Within LDA, Ba2ZnN2 (I4/mmm, no. 139) ((100) in-plane biaxial strain of -1%) (remark: doubtful: the gap is so narrow that the bands may be inverted) is found to have a directionally averaged hole effective mass (harmonic mean) of 0.615 m_0. AlSc3O6 (R3, no. 146) (-1.5% [0001] uniaxial strain) was studied in PBE, where its directionally averaged hole effective mass (harmonic mean) equals 1.247 m_0, its strain energy E_s equals 1.758 meV per atom and its σ_uniaxial (tensile > 0) equals -3.221 GPa. GaAlAs2 (Cm, no. 8) (+1.6% [100] uniaxial strain) was studied in PW91, where its directionally averaged hole effective mass (harmonic mean) equals 0.153 m_0. Bi2FeAlO6 (Pmm2, no. 25) ((001) in-plane biaxial strain of -1%) was studied in LDA (remark: not the ground state; doubtful), where its directionally averaged hole effective mass (harmonic mean) equals 5.284 m_0. Within PBE, Cd4S3Te (Amm2) (remark: doubtful: the gap is so narrow that the bands may be inverted) is found to have a directionally averaged hole effective mass (harmonic mean) of 0.172 m_0. Experiment gives GaSe (P63mc) a hole mass of 1.17 m_e (film, 3 layers, in the basal plane, room-temperature ARPES). δ-GaSe (P63mc, no. 186) (+0.5% [11-20] uniaxial strain) was studied in LDA, where its directionally averaged hole effective mass (harmonic mean) equals 0.202 m_0. Within PBE, ZrSi2N4 (Pm, no. 6) (remark: doubtful) is found to have a directionally averaged hole effective mass (harmonic mean) of 1.583 m_0. Al3As2Sb (Imm2, no. 44) was studied in PBEsol (remark: doubtful), where its directionally averaged hole effective mass (harmonic mean) equals 0.214 m_0. Within RPBE, Al2PAs (Ima2, no. 46) is found to have a directionally averaged hole effective mass (harmonic mean) of 0.282 m_0 and an E − E(R3m ordering) of -0.756 meV per atom. MgZnHgTe3 (Imm2) (-1% biaxial strain in the (001) plane) was studied in r²SCAN, where its directionally averaged hole effective mass (harmonic mean) equals 0.245 m_0, its strain energy E_s equals 0.970 meV per atom and its average in-plane stress (tensile positive) equals -0.471 GPa. Within r²SCAN, alpha-MgH2 (P42/mnm) (at 8 GPa) is found to have a directionally averaged hole effective mass (harmonic mean) of 1.001 m_0. cubic CsGeBr3 (Pm-3m) was studied in PBEsol, where its directionally averaged hole effective mass (harmonic mean) equals 0.038 m_0. Within PBEsol, ZrGeO4 (P-4m2, no. 115) (remark: doubtful) is found to have a directionally averaged hole effective mass (harmonic mean) of 1.469 m_0. SiO2 (Ima2, no. 46) was studied in PBEsol (remark: doubtful), where its directionally averaged hole effective mass (harmonic mean) equals 3.691 m_0. Within r²SCAN, ZnHfO3 (R3c, no. 161) is found to have a directionally averaged hole effective mass (harmonic mean) of 2.898 m_0. Within PBE+SOC, In2Al3As5 (R3m, no. 160) ((0001) in-plane biaxial strain of +3%) is found to have a directionally averaged hole effective mass (harmonic mean) of 0.130 m_0.